DFT results

monoclinic F8 Ra1 Sc2 [#12] | r2SCAN | mean atomic volume: 12.7 Å^3/atom
tetragonal In3 Nb1 Ti4 [#123] | r2SCAN | mean atomic volume: 18.4 Å^3/atom
triclinic Mo2 N7 Sr5 [#2] | HSE06 | mean atomic volume: 17.8 Å^3/atom [experimental value: volume 17.53 Å³/atom (diffraction)]
hexagonal Co1 In1 [#191] | r2SCAN | mean atomic volume: 17.8 Å^3/atom
orthorhombic Cs1 Hg1 Nd1 Se3 [#63] | HSE06 | mean atomic volume: 33.6 Å^3/atom [experimental value: volume 31.80 Å³/atom (153 K, diffraction)]
CuBS2 [I-42d] | r2SCAN+rVV10 | mean atomic volume: 13.9 Å^3/atom
monoclinic Ca2 O8 Sn3 [#12] | r2SCAN+rVV10 | mean atomic volume: 13.7 Å^3/atom
cubic Ge1 Ru1 V2 [#216] | r2SCAN | mean atomic volume: 13.6 Å^3/atom
cubic C1 Hf2 [#227] | r2SCAN | mean atomic volume: 16.5 Å^3/atom
rhombohedral Cd1 Ga1 S1 Sb1 [#160] | r2SCANh | mean atomic volume: 27.0 Å^3/atom
trigonal Ba1 O3 Ra2 [#164] | r2SCAN | mean atomic volume: 22.8 Å^3/atom
NdMgCu4 [F-43m] | r2SCAN | mean atomic volume: 16.0 Å^3/atom
monoclinic In3 Pt1 Sr2 [#8] | r2SCAN | mean atomic volume: 27.4 Å^3/atom
brownmillerite-type Sr2In2O5 | HSE06 | mean atomic volume: 15.6 Å^3/atom [experimental value: volume 15.46 Å³/atom (diffraction)]
ilmenite AgSbO3 | r2SCANh | mean atomic volume: 13.7 Å^3/atom [experimental value: AgSbO3 (Fd-3m): volume 13.44 Å³/atom (298 K, diffraction)]
tetragonal Ga1 In3 P4 [#121] | r2SCAN+rVV10 | mean atomic volume: 24.0 Å^3/atom